Computed values

Q: What does PET-OMat-S (machine-learned potential) give for monoclinic Nb6Pt3CuNi2 (C2/m)?
A: The vt (polycrystal) is 2.643 km/s and the elastic-constant Debye temperature TD is 352.3 K.

Task: estimate the SOGGA11 result for hexagonal CsIrTe2 (P63/mmc) (remark: without LO-TO splitting).
Answer: top zone-centre optical mode 180 1/cm

Task: estimate the HSE06 hybrid DFT result for cubic MgHfPd2 (Fm-3m) ((111) in-plane biaxial strain of +1%) (remark: without LO-TO splitting).
Answer: top zone-centre optical mode 266 1/cm

Task: estimate the PET-OMAD-S (machine-learned potential) result for hexagonal TiReSi (P-62m).
Answer: enthalpy of formation -0.77 eV atom⁻¹

Q: What does DFT (PBEsol) give for orthorhombic strontium aluminate (Pnma)?
A: The theoretical Eg (direct) is 4.511 eV.
In the lab, SrAl2O4 (P21) shows an optical gap of 6.5 eV (onset of fundamental absorption in VUV spectra).

Task: estimate the DFT (PBEsol) result for orthorhombic WV3N4 (Pmm2).
Answer: electron-phonon resistivity at 300 K 10.0 μΩ·cm

Task: estimate the BEEF-vdW result for orthorhombic AgSn4 (Ccce).
Answer: cell volume per atom 27.5 Å^3/atom

Q: What does r²SCAN+D3(BJ)-ATM give for LiLuSi2O6 (R-3)?
A: The total (electronic + ionic) dielectric constant is 10.6.